Calculated properties

ScInO3 [Cc] / r²SCAN+rVV10 (remark: doubtful: it includes the strain energy of another functional's geometry) / ΔEf -2.83 eV atom⁻¹
Pt₃Fe [P4/mmm], biaxially strained by +2.25% in the (001) plane, cell otherwise fixed / LAK / density of states within about 0.4 eV of the Fermi energy 0.678 states/eV per atom / highest spin magnetic moment among all atomic sites 3.658 μB; vs experiment: unstrained Pt3Fe (phase not stated): ordered moment 3.3 μB (for Fe)
Zr₂PbBaO₆ [P4/mmm], ε = +1.6% along [001], all other strain components zero / PET-OMAD-S (machine-learned potential) / ΔE vs. the undeformed cell 3.336 meV/atom / σ (uniaxial, tension positive) 4.530 GPa
Ni₂Ta [I4/mmm], at 9 GPa / GGA-PBEsol / average volume per atom 12.3 Å³/atom; vs experiment: Ni2Ta (I4/mmm) at ambient pressure: volume 13.11 Å³/atom (diffraction)
titanium mononitride (TiN), (001) biaxial strain, ε = -3% / GFN1-xTB (tight binding) / average volume per atom 8.9 Å³/atom; vs experiment: unstrained TiN (Fm-3m): volume 9.51 Å³/atom (diffraction)
B3 magnesium sulphide / GGA-PBEsol (remark: without LO-TO splitting) / highest optical phonon frequency at Γ 334 1/cm; vs experiment: MgS (Fm-3m): highest zone-centre phonon 240 cm⁻¹ (infrared spectroscopy)
cubic Laves phase Rh₂Sr / PET-OMat-S (machine-learned potential) / average volume per atom 19.5 Å³/atom
TiLaSi₂ [Pmn2₁] / GGA-PBE / average volume per atom 19.8 Å³/atom